Calculated properties

| Crystal | Space group | System | Theory | Remark | Computed energy band gap [eV] | measured |
|---|---|---|---|---|---|---|
| Hf4NiGe | I422 | - | SCAN | - | 0.00 | - |
| In5As2Sb3 | R3m, No. 160 | (11-20) plane strained biaxially by -0.75% | DFT-HSE06 | - | 0.00 | unstrained InAs0.4Sb0.6 (alloy, F-43m): optical gap = 0.1 eV (298 K, approximate composition of gap minimum; may be raised by Moss-Burstein shift, optical absorption) |
| Sc2AlN3 | Immm, No. 71 | - | DD-RSH-CAM | - | 1.76 | - |
| Rh | R-3m, No. 166 | - | DFT-r2SCAN | - | 0.00 | Rh (Fm-3m): band gap = 0 eV (a metal, no gap) |
| Mg3Hf4Zr2 | P-1, No. 2 | 3 GPa | DFT-HSE06 | - | 0.00 | - |
| Li2TeI6 | P-31m, No. 162 | - | HSE06+D3 | - | 2.54 | - |
| RaPbSeO6 | P312, No. 149 | same cell size and shape as RaPbTeO6 | DFT-HSE06 | - | 2.37 | - |
| NbNiSi | P-62m, No. 189 | - | mBEEF | - | 0.00 | - |
| As2OSeS | P1 | - | HISS | - | 1.68 | - |
| Cd2Hg2ZnS5 | R3m, No. 160 | - | r²SCAN+rVV10 | - | 0.58 | - |
| Ag3NbS3Se | R3m, No. 160 | - | DFT-HSE06 | - | 2.50 | - |
| Sc4GaN5 | Immm | - | DD-PBE0 | - | 1.13 | - |
| Sb2SiO5 | Cmc21, No. 36 | - | DFT-r2SCAN | doubtful: it relaxed to a cell whose proportions differ from the given one's by over 8% | 3.58 | - |
| TiRhAu | C2/c, No. 15 | same cell size and shape as TiRhCu | DFT-HSE06 | - | 0.00 | - |
| LaAl4AgS8 | R3m | - | MVS | - | 2.30 | - |
| wurtzite ZnTe | P63mc | +1.12% shear strain between [0001] and [1-100] | DD-RSH-CAM | - | 2.47 | ZnTe (P63mc): band gap = 2.3 eV (nanostructure, micro-photoluminescence of single nanowires at room temperature) |
| WMoSiGe3 | Cm, No. 8 | - | DFT-r2SCAN | - | 0.00 | - |
| Ti2CO | I41/amd, No. 141 | - | DFT-HSE06 | - | 0.00 | - |
| Nb2Zn | I4/mcm | - | HISS | - | 0.00 | - |
| LiF | P63/mmc | - | DFT-HSE06 | - | 9.92 | LiF (Fm-3m): band gap = 13.6 eV (direct) |
| HfS2 | Pca21 | - | DFT-PBEsol | - | 0.99 | HfS2 (1T, CdI2-type, P-3m1): band gap = 1.99 eV (300 K, optical absorption) |
| CaMg6In2 | P4/mmm, No. 123 | - | DFT-HSE06 | - | 0.00 | - |
| n = 2 Ruddlesden–Popper Sr3Ti2O7 | - | (001) plane strained biaxially by -1.6% | DFT-HSE06 | - | 3.54 | unstrained Sr3Ti2O7 (I4/mmm): band gap = 3.44 eV (powder, 295 K, diffuse reflectance) |
| InGa2Sb2As | Imm2, No. 44 | - | mBJ | - | 0.69 | - |
| LaSbS2F2 | Pmn21 | +2.25% biaxial strain in the (001) plane, other dimensions held | DFT-HSE06 | - | 2.42 | - |
| MgCdZn2Se2S2 | C2, No. 5 | - | DFT-r2SCAN | - | 2.23 | - |
| Ca2In3GaTe8 | Pm, No. 6 | (010) plane strained biaxially by +2.4% | evGW0@r²SCAN | - | 1.81 | - |
| In2AlGaSe4 | P1, No. 1 | - | DFT-HSE06 | - | 1.20 | - |
| NbPdGe | P63/mmc, No. 194 | - | DFT-HSE06 | - | 0.00 | - |
| GaB2P3 | P3m1, No. 156 | 8 GPa | LAK | - | 0.43 | - |
| BaI2 | P-62m, No. 189 | - | DFT-HSE06 | - | 3.98 | - |
| MgCd2ZnS4 | P-42m | - | revM11 | - | 7.56 | - |